Computed values

Compound; Symmetry; System; observed; Theory; Remark; Result
C18H4Cl4N4S4; P-1; at 1.5 GPa; C18H4Cl4N4S4 (P-1): a = 6.1, b = 7.63, c = 10.25 Å (single crystal, single-crystal X-ray diffraction, on the paper's own axes); HSE06+D3; -; "lattice constant a 5.968 Å; lattice constant b 7.519 Å; lattice constant c 10.18 Å; density 2.075 g/cm³; mean distance to the nearest neighbour 1.364 Å; shortest distance from Cl to its first shell of neighbours 1.702 Å"
BeCd5S4Te2; P3m1, no. 156; -; -; DFT-HSE06; -; "computed smallest direct gap 0.658 eV; hole mass (harmonic mean over directions) 0.342 m_e"
YAsS; Pnma, no. 62; -; -; DFT-HSE06; doubtful: it includes the strain energy of another functional's geometry; formation energy -1.76 eV/atom
L21 MnCo2Si; -; biaxial ε∥ = -1.2%, (001) plane; unstrained MnCo2Si (Fm-3m): volume 11.09 Å³/atom (diffraction); TM; -; volume 10.7 Å³/atom
IrSi2; C2/m; -; -; MACE-MPA-0 (machine-learned potential); -; formation energy -0.46 eV/atom
BaLu2O4; Fd-3m, no. 227; -; -; TASK; -; hole mass (harmonic mean over directions) 1.475 m_e
Ti2CoZn; P4/mmm; -; -; PBEsol+DMFT; -; "largest lasting moment of a d shell in the paramagnet 0.448 μB; largest instantaneous moment of a d shell 1.683 μB; mass enhancement of the quasiparticles 1.506"
Zr3Se4Te2; C2/m; -; -; DFT (LDA); -; density of states within about 0.2 eV of the Fermi level 0.145 states/eV per atom
wurtz-stannite AgCd2GaS4; -; biaxial ε∥ = -3%, (001) plane; -; DFT-PBEsol; -; "hole mass (harmonic mean over directions) 0.372 m_e; energy relative to the unstrained cell 13.90 meV/atom; mean in-plane stress, positive in tension -3.109 GPa"
TiRuPt2Si5; P3m1, no. 156; +1.5% strain applied along the [0001] axis; -; optB86b-vdW; -; density of states within about 0.2 eV of the Fermi level 0.363 states/eV per atom
CSe2; P4_2/mnm, no. 136; at 6 gigapascals; -; DFT (LDA); without LO-TO splitting; highest zone-center phonon 1298 cm-1
TiSiO4; Pmmm; -3% biaxial strain in the (001) plane; -; rigid-ion Morse (force field); -; "energy relative to the unstrained cell 33.12 meV/atom; mean in-plane stress, positive in tension -19.85 GPa"
SrFeCr2O8; P-3m1; -2% uniaxial strain along [11-20]; -; HSE12s; -; magnetic moment 0.33 μB/atom
Y2CBrCl; Cm, no. 8; ordered Cm structure; -; vdW-DF2; -; computed band gap 1.01 eV
In2GeTe4; I-4m2; -; -; PET-OMat-S (machine-learned potential); -; formation energy -0.13 eV/atom
AgF2H; R-3m, no. 166; biaxial ε∥ = +1%, (0001) plane; -; DFT-PBEsol; -; "energy relative to the unstrained cell -0.018 meV/atom; mean in-plane stress, positive in tension 0.222 GPa"